Simulation summary

Formula, Space group, System, Theory, Cell volume per atom [Å^3/atom], expt.
ScTaN2O, Pmc2_1, -, MACE-MPA-0 (machine-learned potential), 12, -
wurtzite zinc monoxide, -, -, DFT (r2SCAN), 12, "volume 11.90 Å³/atom (298 K, diffraction)"
Ba4Zr3PbO12, Im-3m, under uniaxial strain of -1.6% in the [111] direction, r2SCAN+rVV10, 15, -
ordered CaCuSb0.25As0.75, I4mm, -, SevenNet-l3i5 (machine-learned potential), 21, -
Sn2Ge9C, P3m1, -, GFN1-xTB (tight binding), 24, -
Pt2Al3, I4/mmm, -, BEEF-vdW, 15, -
CaZn2Sn, Fm-3m, -, hybrid DFT (HSE06), 22, -
FrGe2F5, I4/mmm, -, r2SCAN+SOC, 17, -